Calculated properties

We ran DFT-PBEsol on ScBSF4 (F-43m, #216) and found that its D_calc is 3.434 g cm⁻³, its average nearest-neighbor distance ⟨d_NN⟩ is 1.813 Å, its unit-cell edge length a is 6.817 Å and its average distance from the Sc site to its 16 nearest neighbors is 2.867 Å. When ordered Cu2Sb0.5As0.5 (P4mm, #99) is calculated with PET-MAD-S 1.6 (machine-learned potential), the lowest q = 0 optical phonon frequency ν_opt (minus sign if imaginary) is 53.02 cm^-1. We ran PBE+D3(BJ) on 1T-tin diselenide and found that its unit-cell edge length a is 3.841 Å, its unit cell dimension c is 6.009 Å, its D_calc is 5.984 g cm⁻³ and its average nearest-neighbor distance ⟨d_NN⟩ is 2.731 Å. As measured, it has a = 3.81, c = 6.14 Å (single crystal) and a density of 6.01 g/cm³ (trigonal). We ran rVV10 on WMoS2Se2 (Cm) (+2.4% uniaxial strain along [001]) and found that its m_h* (harmonic average over directions) is 0.707 m_e. We ran PET-OMat-S (machine-learned potential) on K2TaNbO6 (R3m, #160) and found that its volume is 13.4 A^3/atom. We ran WC on Ni3Fe (R-3m, #166) and found that its net spin moment is 1.10 Bohr magnetons per atom. Experiment gives Ni3Fe (Pm-3m) a saturation moment per atom of 1.183 μB (magnetic induction). We ran PBE+D3(BJ) on MoReS4 (P-6m2) (at 1 GPa) and found that its unit-cell edge length a is 3.124 Å, its unit cell dimension c is 11.81 Å, its D_calc is 6.824 g cm⁻³, its average nearest-neighbor distance ⟨d_NN⟩ is 2.395 Å, its minimum distance from Mo to its nearest neighbors is 2.395 Å and its first-shell Mo bond distance (max.) is 2.395 Å. We ran LAK on ScIn2AlO6 (R3, #146) (R3 ordering, 58% unlike pairs) (remark: doubtful: it includes the strain energy of another functional's geometry) and found that its relative energy vs. the R3 ordering with 42% heteroatomic pairs is 8.985 meV per atom. When corderoite (Hg3S2Cl2) (I2_13, #199) (P = 1 GPa) is calculated with HSE06@PBE, the computed VBM–CBM gap is 3.03 eV. Measurements on Hg3S2Cl2 (I213) at ambient pressure find an optical gap of 3.2 eV. When Ruddlesden–Popper Li2SrTa2O7 (I4/mmm, #139) (+1.2% isotropic strain within the (001) plane) is calculated with HSE03, the computed VBM–CBM gap is 3.36 eV. As measured, unstrained Li2SrTa2O7 (I4/mmm) has a band gap of 3.9 eV (powder, diffuse reflectance). When LiRuIn2 (Fm-3m, #225) ((110) in-plane biaxial strain of +4.5%, no out-of-plane cell relaxation) is calculated with SevenNet-0 (machine-learned potential), the strain-induced change in total energy is 32.30 meV per atom and the average in-plane normal stress (+ tensile, − compressive) is 5.823 GPa. When In4P3As (Cm) is calculated with GFN1-xTB (tight binding), the K_0 is 64 GPa. We ran DFT-PBEsol on Fe2CoNi (P3m1, #156) and found that its unit-cell edge length a is 2.430 Å, its unit cell dimension c is 7.784 Å, its D_calc is 9.565 g cm⁻³ and its average nearest-neighbor distance ⟨d_NN⟩ is 2.364 Å. When HfZrTiN3 (P3m1, #156) (-1% strain applied along the [0001] axis) is calculated with DFT-PBE, the electronic density of states near the Fermi level (within about 0.2 eV) is 0.350 states/eV per atom, the strain-induced change in total energy is 1.067 meV per atom and the tension-positive uniaxial stress is -3.228 GPa. We ran PET-OMAD-S (machine-learned potential) on AuAgCu2 (P4/mmm) and found that its K_0 is 143 GPa. When HfV2TiSi8 (Cm, #8) is calculated with r²SCAN+rVV10 (remark: doubtful: it includes the strain energy of another functional's geometry), the formation energy from the elements is -0.40 eV atom⁻¹. When HfWO5 (Cm) is calculated with DFT-PBEsol, the lowest q = 0 optical phonon frequency ν_opt (minus sign if imaginary) is 57.96 cm^-1. We ran B3LYP on Y2Sc5GaN8 (P4/mmm, #123) and found that its computed minimum direct band gap is 1.620 eV. When R8 silicon (+1% isotropic strain within the (0001) plane) is calculated with HSE03, the computed VBM–CBM gap is 0.19 eV. In the lab, unstrained Si (phase not stated) shows a band gap of 1.12 eV (298 K, indirect, bulk). When TiNbO4 (I-4m2, #119) (-1.6% strain applied along the [110] axis) is calculated with TPSS, the net spin moment is 0.11 Bohr magnetons per atom. When tetragonal VIr (+1.5% isotropic strain within the (001) plane) is calculated with DFT-PBEsol, the lowest q = 0 optical phonon frequency ν_opt (minus sign if imaginary) is 167.3 cm^-1. When PbSi3C3Sn (P3m1, #156) is calculated with rev-vdW-DF2, the D_calc is 5.934 g cm⁻³, the average nearest-neighbor distance ⟨d_NN⟩ is 2.064 Å, the unit-cell edge length a is 3.176 Å, the unit cell dimension c is 28.59 Å and the mean distance between the Pb site and its first-shell neighbors is 3.028 Å. We ran DFT-PBE on ordered Zn0.5Hg0.5Te (R3m, #160) (+1% isotropic strain within the (0001) plane) and found that its strain-induced change in total energy is 1.198 meV per atom and its average in-plane normal stress (+ tensile, − compressive) is 0.712 GPa. When Al6PAs3Sb2 (Cm, #8) (P = 8 GPa) is calculated with DFT-PBE, the average electron effective mass is 0.33 m_e. We ran PBE+D3 on cubic mercury telluride (F-43m, #216) and found that its volume is 35.7 A^3/atom. Measurements on it find a volume of 33.50 Å³/atom (diffraction). When Ni3S4 (Fd-3m) is calculated with DFT-PBEsol, the electronic density of states near the Fermi level (within about 0.4 eV) is 0.574 states/eV per atom, the modulus of rigidity (Hill average) is 48.26 GPa, the E_VRH is 129.5 GPa, the elastic modulus C11 is 207.4 GPa, the elastic modulus C12 is 100.8 GPa and the elastic modulus C44 is 45.17 GPa. We ran DFT-PBEsol on YSc5N6 (Pmmm, #47) and found that its volume is 11.7 A^3/atom. We ran PBE+D3(BJ) on 3R-molybdenum disulphide (R3m, #160) ((0001) in-plane biaxial strain of +1.5%, no out-of-plane cell relaxation) and found that its strain-induced change in total energy is 6.385 meV per atom and its average in-plane normal stress (+ tensile, − compressive) is 4.115 GPa. When LaCo2B2 (I4/mmm) is calculated with DFT-PBE, the volume is 13.3 A^3/atom. When AgAuClBr (P3m1, #156) is calculated with PET-OMat-S (machine-learned potential) (remark: without LO-TO splitting), the ω_max(Γ) is 141 cm^-1. When WTa5Cr2N8 (C2/m, #12) is calculated with RPBE, the electronic density of states near the Fermi level (within about 0.4 eV) is 0.419 states/eV per atom, the spin polarization ratio near the Fermi energy is -0.24 % and the maximum atom-resolved spin moment is 0.819 μ_B. When CuAgCl2 (P4/mmm, #123) is calculated with rev-vdW-DF2, the formation energy from the elements is -0.39 eV atom⁻¹.